Calculated properties

PBEsol gives Rb4TeSSe4 (Cm, no. 8) (+0.8% (100) biaxial strain) a volume of 33 Å³/atom.
r²SCAN predicts that KCsTeF<sub>6</sub> (P312, trigonal) has a volume of 24 Å³/atom.
r²SCAN+rVV10 gives Nb<sub>3</sub>ZrSe<sub>8</sub> (R-3m, rhombohedral) a volume of 24 Å³/atom.
r²SCAN predicts that Co<sub>2</sub>MgB<sub>2</sub> (I4/mmm, tetragonal) has a volume of 10 Å³/atom.
r²SCAN gives AuCs<sub>2</sub>H<sub>5</sub> (I4mm, tetragonal) (-3% biaxial strain in the (001) plane) a volume of 22 Å³/atom.
SevenNet-l3i5 (machine-learned potential) gives Ca4SnGeTe6 (C2/m) a volume of 32 Å³/atom.
r²SCAN predicts that Cd<sub>4</sub>Se<sub>3</sub>Te (Cm, monoclinic) (+2.4% biaxial strain in the (100) plane) has a volume of 31 Å³/atom.
PBEsol predicts that MgGe<sub>2</sub> (P6/mmm, hexagonal) has a volume of 19 Å³/atom.
r²SCAN predicts that PbAu2GeO4 (I222) has a volume of 16 Å³/atom.
PET-OMat-S (machine-learned potential) predicts that AuHf<sub>4</sub>GeC<sub>2</sub> (P-6m2, hexagonal) (+1.5% biaxial strain in the (0001) plane) has a volume of 17 Å³/atom.
r²SCAN gives ZnMg2S3 (P3m1) a volume of 22 Å³/atom.
PBEsol gives Li2HgSiSSe3 (Cm) a volume of 23 Å³/atom.
GFN1-xTB (tight binding) predicts that Ga<sub>4</sub>NP<sub>2</sub>As (P3m1, trigonal) has a volume of 21 Å³/atom.
PBEsol gives Ni<sub>3</sub>N (P6<sub>3</sub>22, hexagonal) (-3% uniaxial strain along [11-20]) a volume of 9 Å³/atom.
PBEsol gives Y<sub>4</sub>AsC<sub>2</sub>Se (P2/m, monoclinic) a volume of 19 Å³/atom.
MS0 gives Rh<sub>3</sub>Ca<sub>2</sub>P (R-3m, rhombohedral) a volume of 17 Å³/atom.
r²SCAN gives NbV3 (P4/nmm) a volume of 14 Å³/atom.
PBEsol gives Y<sub>2</sub>SiMoO<sub>8</sub> (I-4, tetragonal) a volume of 11 Å³/atom.
HSE06 predicts that SrHOCl (C2/m, monoclinic) has a volume of 19 Å³/atom.
r²SCAN gives Pd<sub>4</sub>La<sub>2</sub>P<sub>3</sub> (I-4m2, tetragonal) a volume of 19 Å³/atom.
HSE06 predicts that PtW<sub>3</sub> (Pm-3n, cubic) has a volume of 16 Å³/atom.
PET-MAD-S 1.6 (machine-learned potential) predicts that Zn<sub>3</sub>Hg<sub>4</sub>MgTe<sub>8</sub> (P3m1, trigonal) has a volume of 33 Å³/atom.
MACE-MPA-0 (machine-learned potential) predicts that TiNb5NiPt (Pmm2) has a volume of 17 Å³/atom.
r²SCAN+D3(BJ) gives ReW<sub>2</sub>TaS<sub>8</sub> (Cm, monoclinic) (+1% uniaxial strain along [001]) a volume of 18 Å³/atom.
r²SCAN predicts that HgBeGe<sub>2</sub>As<sub>4</sub> (P1, triclinic) has a volume of 22 Å³/atom.
r²SCAN predicts that SnMg<sub>3</sub>SeTe<sub>3</sub> (R3m, rhombohedral) has a volume of 27 Å³/atom.
r²SCAN gives PbCuHf (Pnma, orthorhombic) a volume of 19 Å³/atom.
PET-OMat-S (machine-learned potential) predicts that VLiNaF<sub>6</sub> (P312, trigonal) has a volume of 12 Å³/atom.
PBEsol gives SnGe<sub>4</sub>SiN<sub>8</sub> (I-4, tetragonal) a volume of 12 Å³/atom.
r²SCAN+D3(BJ)-ATM predicts that VTa<sub>2</sub>TiS<sub>8</sub> (P2/m, monoclinic) has a volume of 19 Å³/atom.
PET-OMat-S (machine-learned potential) gives ScHf<sub>3</sub>Ge<sub>4</sub>Sb<sub>4</sub> (P-1, triclinic) a volume of 21 Å³/atom.
PET-OMat-S (machine-learned potential) predicts that B1 TlCl (+1% biaxial strain in the (110) plane) has a volume of 35 Å³/atom. Experimentally, unstrained TlCl (Pm-3m) has a volume of 29.68 Å³/atom (diffraction).